GGA-PBEsol run on GaAlP2 [R3m], +3.6% biaxial strain in the (0001) plane (remark: without LO-TO splitting) finished: top zone-centre optical mode = 418 cm-1
PET-OMAD-S (machine-learned potential) run on monoclinic VInMg2O6 [Cc, No. 9] (remark: without LO-TO splitting) finished: top zone-centre optical mode = 821 cm-1
PET-OMAD-S (machine-learned potential) run on monoclinic ordered Hf0.5Zr0.5O2 [Pc, No. 7], -2.4% biaxial strain in the (001) plane (remark: without LO-TO splitting) finished: top zone-centre optical mode = 737 cm-1
GGA-PBEsol run on AlCl3, free-standing 2D crystal (remark: without LO-TO splitting) finished: top zone-centre optical mode = 499 cm-1
MACE-MPA-0 (machine-learned potential) run on CuZn3O4 [Cm] (remark: without LO-TO splitting) finished: top zone-centre optical mode = 496 cm-1
GGA-PBEsol run on zincblende ZnS, at 6 GPa (remark: without LO-TO splitting) finished: top zone-centre optical mode = 311 cm-1 [lab value: ZnS (F-43m) at ambient pressure: highest zone-centre phonon = 276.9 cm⁻¹ (inelastic neutron scattering at room temperature)]
GFN1-xTB (tight binding) run on trigonal NbS2 [P-3m1, No. 164] (remark: without LO-TO splitting) finished: top zone-centre optical mode = 352 cm-1 [lab value: NbS2 (3-layer polytype, R3m): highest zone-centre phonon = 450 cm⁻¹ (Raman spectroscopy)]
GGA-PBE run on Si [Ia-3], +2% biaxial strain in the (001) plane, other dimensions held (remark: without LO-TO splitting) finished: top zone-centre optical mode = 423 cm-1 [lab value: unstrained Si (diamond, Fd-3m): highest zone-centre phonon = 520.2 cm⁻¹ (single crystal, 298 K, Raman scattering)]
MACE-MPA-0 (machine-learned potential) run on PdAuAgSn [R-3m] (remark: without LO-TO splitting) finished: top zone-centre optical mode = 139 cm-1
GGA-PBE run on rutile SnO2 [P42/mnm] (remark: without LO-TO splitting) finished: top zone-centre optical mode = 706 cm-1 [lab value: highest zone-centre phonon = 776 cm⁻¹ (rutile, B2g Raman)]
PET-OMat-S (machine-learned potential) run on monoclinic ordered Sc0.125In0.875N [C2/m, No. 12] (remark: without LO-TO splitting) finished: top zone-centre optical mode = 533 cm-1
GGA-PBE run on L12 In3Y (remark: without LO-TO splitting) finished: top zone-centre optical mode = 155 cm-1
PET-OMat-S (machine-learned potential) run on CrSO6 [P4mm] (remark: without LO-TO splitting) finished: top zone-centre optical mode = 1154 cm-1
GGA-PBE run on Pb4C3Ge [P-43m] (remark: without LO-TO splitting) finished: top zone-centre optical mode = 435 cm-1
GGA-PBE run on rhombohedral InScO3 [R3c, No. 161] (remark: without LO-TO splitting) finished: top zone-centre optical mode = 606 cm-1
SevenNet-l3i5+D3(BJ) (machine-learned potential) run on SrY2SnO6 [R32] (remark: without LO-TO splitting) finished: top zone-centre optical mode = 657 cm-1
PET-OMat-S (machine-learned potential) run on zincblende BiGa, on the lattice of GaSb (remark: without LO-TO splitting) finished: top zone-centre optical mode = 201 cm-1
PET-OMAD-S (machine-learned potential) run on trigonal Bi3GaIn2 [P3m1, No. 156] (remark: without LO-TO splitting) finished: top zone-centre optical mode = 165 cm-1
r²SCAN run on AlB2-type MgB2, +4.5% uniaxial strain along [1-100], other dimensions held (remark: without LO-TO splitting) finished: top zone-centre optical mode = 694 cm-1
GGA-PBEsol run on trigonal Pd2Au [P-3m1, No. 164] (remark: without LO-TO splitting) finished: top zone-centre optical mode = 199 cm-1
MACE-MPA-0 (machine-learned potential) run on rhombohedral BiCd3O8 [R-3m, No. 166] (remark: without LO-TO splitting) finished: top zone-centre optical mode = 484 cm-1
GGA-PBEsol run on orthorhombic ordered Ta0.5Nb0.5P [Pmm2, No. 25] (remark: without LO-TO splitting) finished: top zone-centre optical mode = 394 cm-1
PET-OMAD-S (machine-learned potential) run on YGaAl2N4 [C2/m] (remark: without LO-TO splitting) finished: top zone-centre optical mode = 698 cm-1
PET-OMAD-S (machine-learned potential) run on cubic BiNb6Sb [Pm-3, No. 200] (remark: without LO-TO splitting) finished: top zone-centre optical mode = 224 cm-1